## BiOF (space group R-3m, no. 166), lattice fixed to that of HoOF
DD-RSH-CAM results
calculated min. direct gap: 5.248 eV
measured: unstrained BiOF (P4/nmm): band gap 3.6 eV (direct)

## C3H3IN2O3 (space group P21/m), at 4.5 GPa
r2SCAN+D3(BJ) results
calculated min. direct gap: 2.482 eV

## W3Se2Te4 (space group P-6m2)
GLLB-SC results
calculated min. direct gap: 0.559 eV

## BaZrHf2O7 (space group C2, no. 5), lattice fixed to that of BaZrTi2O7
HSE06 hybrid DFT results
calculated min. direct gap: 5.739 eV

## keatite (SiO2), uniaxial strain ∥ [001]: +1.5%, transverse dimensions constant
DFT (PBEsol) results
calculated min. direct gap: 5.586 eV
measured: unstrained SiO2 (P42/mnm): optical gap 8.75 eV (single crystal, 290 K, optical absorption threshold)

## ordered AlSn0.5Ge0.5SbTe4 (space group Pm, no. 6), lattice fixed to that of Sc2SnGeSb2Te8
DFT-LDA results
remark: doubtful: the gap is so narrow that the bands may be crossed or inverted
calculated min. direct gap: 0.304 eV

## BeSnPAs (space group Cc, no. 9)
PBE0 results
calculated min. direct gap: 2.174 eV

## ordered GaTe0.5S0.5 (space group P-3m1, no. 164), uniaxial strain ∥ [1-100]: +1.6%, transverse dimensions constant
r2SCAN+D3(BJ) results
calculated min. direct gap: 0.208 eV

## kesterite-type Cu2ZnGeTe4, uniaxial strain ∥ [001]: +1.5%, transverse dimensions constant
HSE12 results
calculated min. direct gap: 0.949 eV

## Ca4SnTe5 (space group I4/mmm)
TASK results
calculated min. direct gap: 1.250 eV

## RuO4 (space group C2/c, no. 15), biaxially strained by +2% in the (001) plane
evGW0@r2SCAN results
calculated min. direct gap: 5.371 eV

## Ag2ScAlS2Te2 (space group C2), on the lattice of Ag2AlGaS2Te2
GW (G0W0 from HSE06) results
calculated min. direct gap: 2.561 eV